Calculated properties

According to GGA-PBE, AlB2-type MgB2 (P6/mmm, #191) (+4.5% uniaxial strain along [1-100]) has a mean transverse strain of -0.459 %.
At the PET-OMAD-S (machine-learned potential) level, orthorhombic Ta2AlGe (Immm, #71) shows an energy of formation of -0.2 eV/atom.
According to MACE-MPA-0 (machine-learned potential), L12 AlPt3 (on the lattice of MnPt3) has a bulk modulus of 227 GPa.
According to r²SCAN, orthorhombic PtPdSi2 (Pmc2_1, #26) has a density of states within about 0.2 eV of the Fermi level of 0.258 states/eV per atom.
At the GFN1-xTB (tight binding) level, monoclinic ordered In0.75Al0.25N (Cm, #8) shows a volume of 16 Å³/atom.
According to PET-OMat-S (machine-learned potential), tetragonal SnTa2CGe2 (I-4m2, #119) has a lowest optical phonon at the zone centre (negative if imaginary) of 38.16 cm⁻¹.
At the r²SCAN level, a freestanding sheet of PbSe (+0.5% uniaxial strain in its plane, at right angles to a shortest lattice vector) (remark: doubtful) shows a hole mass (harmonic mean over directions) of 0.146 m_e.
According to GGA-PBEsol, orthorhombic ordered Ge0.125Si0.875 (Pmm2, #25) (at 3 GPa) has a lattice constant a of 3.827 Å, a lattice constant b of 7.652 Å, a lattice constant c of 5.392 Å, a density of 2.831 g/cm³, a mean distance to the nearest neighbour of 2.333 Å and a shortest distance from Ge to its first shell of neighbours of 2.363 Å.
According to HSEsol, rhombohedral ordered Hg0.5Zn0.5Se (R3m, #160) has a calculated band gap of 0.8 eV.
According to GGA-PBEsol, rhombohedral PbZnSe2 (R-3m, #166) (-3.6% biaxial strain in the (0001) plane) has a strain normal to the (0001) plane of 3.509 %.
According to PBE+D3(BJ), InB3N3As (Pmm2) has a density of 2.939 g/cm³, a mean distance to the nearest neighbour of 1.556 Å, a lattice constant a of 2.610 Å, a lattice constant b of 6.810 Å, a lattice constant c of 8.401 Å and a mean distance from the In site to its first shell of neighbours of 2.212 Å.
At the GGA-PBEsol level, CoPt3Si4 (Pm) shows an energy of formation of -0.7 eV/atom.
According to GGA-PBE, cubic Ni (Fm-3m, #225) has an elastic Debye temperature of 493.2 K. As measured, Ni (Fm-3m) has a Debye temperature of 472 K (resistivity).
At the PBE+D3(BJ) level, WZ AlAs (+1% biaxial strain in the (0001) plane) shows a volume of 23 Å³/atom. Measurements on unstrained AlAs (F-43m) find a volume of 22.67 Å³/atom (diffraction).
According to GGA-PBEsol, ilmenite-type MnSnO3 (R-3) has a lattice constant a of 5.359 Å, a lattice constant c of 14.40 Å, a density of 6.163 g/cm³ and a mean distance to the nearest neighbour of 2.064 Å. Experimentally, it has a = 5.359, c = 14.505 Å (diffraction).
At the GGA-PBE level, orthorhombic Fe2PtNiB2 (Fmm2, #42) shows a calculated band gap of 0.0 eV.
According to SevenNet-l3i5 (machine-learned potential), hexagonal Al3P3N8 (P-6, #174) has an elastic constant C44 of 69.52 GPa, a Poisson's ratio (Hill average) of 0.300, a longitudinal speed of sound in a polycrystal of 9.951 km/s, a transverse speed of sound in a polycrystal of 5.317 km/s and an elastic Debye temperature of 796.8 K.
At the LDA level, tetragonal GeSi2 (I4/mmm, #139) shows a volume of 16 Å³/atom.
At the GGA-PBE level, monoclinic TaWCN (Cm, #8) shows a volume of 11 Å³/atom.
According to HSE06@PBE, SnSi4C5 (P3m1) has a calculated band gap of 1.4 eV.
At the r²SCAN level, cubic LaFeAl2O6 (Fm-3m, #225) (remark: not the ground state) shows a largest spin moment on one atom of 3.894 μB.
According to PET-OMAD-S (machine-learned potential), β-tin Si (I4_1/amd, #141) (+2.4% uniaxial strain along [110]) has a volume of 15 Å³/atom. Experimentally, unstrained Si (Fd-3m) has a volume of 20.02 Å³/atom (298 K, diffraction).
At the PBE+U level, tetragonal CsRb2NiF5 (P4/mbm, #127) shows a volume of 21 Å³/atom.
According to r2SCAN+rVV10, trigonal GaBNP (P3m1, #156) has a density of states within about 0.2 eV of the Fermi level of 0.136 states/eV per atom.